At the r2SCAN+U level, Mn2TiWO6 (P1) shows an average volume per atom of 11.3 Å^3/atom.
According to r²SCAN, Ti5Si3 (I4/mcm) has an average volume per atom of 15.4 Å^3/atom. In the lab, Ti5Si3 (P63/mcm) shows a volume of 15.57 Å³/atom (diffraction).
At the r²SCAN level, hexagonal close-packed Nb (spin-paired calculation) shows an average volume per atom of 18.6 Å^3/atom. Experiment gives Nb (Im-3m) a volume of 18.56 Å³/atom (diffraction).
According to r²SCAN, Li2Si (I4/mmm) has an average volume per atom of 15.4 Å^3/atom.